First-principles data

BeZnPb₂Sb₃P (P1, No. 1) by GGA-PBEsol -> volume 28.1 Å^3/atom
RbGaTe₂ (I4/mcm, No. 140) by GGA-PBEsol -> mh* (harmonic average over directions) 0.633 m_0, G_VRH 11.25 GPa, Young's modulus E in the Hill approximation 28.27 GPa, elastic stiffness c11 32.44 GPa, elastic stiffness c12 12.07 GPa
IrCu3 (I4/mmm) by GGA-PBEsol -> K0 216 GPa
ferroselite (FeSe₂), under an applied pressure of 4 GPa by r²SCAN -> Debye temperature ΘD from the average sound velocity 501.3 K [measured: FeSe2 (Pnnm) at ambient pressure: Debye temperature 366 K (calorimetric)]
chalcopyrite BeSiN₂, under an applied pressure of 5 GPa by PET-OMat-S (machine-learned potential) -> κl,avg (300 K) 182.0 W/m-K, lattice thermal conductivity κ⊥ (normal to c) at room temperature 174.2 W/m-K, lattice thermal conductivity κL along c at room temperature 197.5 W/m-K, average lattice thermal conductivity of the isotopically pure crystal at room temperature 190.7 W/m-K
rock-salt CrN by HSE -> magnetic moment per atom 1.50 μ_B/atom
B1 CdO, (110)-plane biaxial strain: -1.5% by HSE (remark: without LO-TO splitting) -> highest optical phonon frequency at Γ 291 1/cm [measured: unstrained CdO (rocksalt, Fm-3m): highest zone-centre phonon 262 cm⁻¹ (infrared measurements)]
Hf2TiGeC4 (P3m1) by HSE -> calculated direct band gap 1.911 eV
Al₂SnO₅ (Cmcm, No. 63), cell parameters taken from Al₂TiO₅ by r²SCAN -> avg. NN distance rNN 1.839 angstrom, average distance from the Sn site to its 6 nearest neighbors 2.018 angstrom
WInO₄ (Cmmm, No. 65), (001)-plane biaxial strain: +2% by DFT-LDA -> volume 12.1 Å^3/atom
FrOsF₆ (R3̄m, No. 166) by HSE (remark: doubtful: two programs disagree under PBEsol) -> maximum local spin moment 1.728 μB
CaY₂AlO (P4/mmm, No. 123) by HSE -> DOS near EF (about ±0.2 eV) 0.327 states/eV per atom, G_VRH 58.45 GPa, Young's modulus E in the Hill approximation 140.1 GPa, elastic stiffness c11 157.6 GPa, elastic stiffness c12 48.16 GPa, elastic stiffness c13 38.09 GPa